[MACE-MPA-0 (machine-learned potential)] ordered CaZr0.5Ti0.5O3 (P4mm, no. 99) (remark: doubtful: it relaxed to a cell whose proportions differ from the given one's by over 8%): volume = 14.4 Å³ per atom
[r2SCAN meta-GGA] hafnium monosilicide (HfSi) (Cmmm, no. 65), on the lattice of TiSi: density of states within about 0.2 eV of the Fermi level = 0.310 states/eV per atom
[DFT (PBEsol)] hcp elemental silver (P6_3/mmc, no. 194): lattice constant a = 2.871 Å, lattice constant c = 4.679 Å, density = 10.73 g/cm³, mean distance to the nearest neighbour = 2.867 Å [measured: a = 2.93, c = 4.79 Å (diffraction); Ag (Fm-3m): density = 10.49 g/cm³ (>99% pure)]
[DFT-LDA] TaCu5 (R-3c): volume = 12.1 Å³ per atom
[DFT-LDA] MgZnO2 (P3m1), +1% biaxial strain in the (0001) plane: lattice constant a = 3.259 Å, lattice constant c = 15.06 Å, density = 4.373 g/cm³, mean distance to the nearest neighbour = 1.958 Å, shortest distance from Zn to its first shell of neighbours = 1.959 Å, longest distance from Zn to its first shell of neighbours = 1.979 Å
[DFT (PBE)] In4GaAlSb6 (P3m1, no. 156): volume = 34.4 Å³ per atom
[DFT (PBE)] HfWO5 (Pmn2_1, no. 31), -1.5% uniaxial strain along [001]: mean electron effective mass = 0.82 electron masses
[PET-MAD-S 1.6 (machine-learned potential)] ordered Sn0.125Si0.875 (R3, no. 146): lowest optical phonon at the zone centre (negative if imaginary) = 103.0 cm⁻¹
[HSE06@PBE] Ge3Si3N8 (Pm): computed band gap = 4.88 eV
[SevenNet-l3i5 (machine-learned potential)] CdPb2Te3 (P-3m1): volume = 33.1 Å³ per atom
[r2SCAN meta-GGA] Sr3Hf2ZrO9 (P4/mmm, no. 123), +3% biaxial strain in the (001) plane: strain normal to the (001) plane = -1.210 %
[DFT (PBE)] Li3SeS2 (P4/mmm, no. 123), at 15 GPa: computed band gap = 0.00 eV
[LDA (VWN)] Fe3Co (Cmmm, no. 65), +1.5% uniaxial strain along [001]: density of states within about 0.2 eV of the Fermi level = 1.191 states/eV per atom, mean Fermi velocity = 2.863 10⁵ m/s, spin polarisation near the Fermi level = -4.90 %, largest spin moment on one atom = 2.241 μB
[PBE+D3(BJ)] platinum(IV) sulfide (PtS2) (P-3m1, no. 164): volume = 17.3 Å³ per atom [measured: volume = 18.26 Å³/atom (diffraction)]
[PET-MAD-S 1.6 (machine-learned potential)] In2AlSb3 (I-4m2, no. 119): volume = 33.0 Å³ per atom
[GFN1-xTB (tight binding)] ZrMoS4 (P-6m2, no. 187) (remark: doubtful: it relaxed to a cell whose proportions differ from the given one's by over 8%): volume = 19.5 Å³ per atom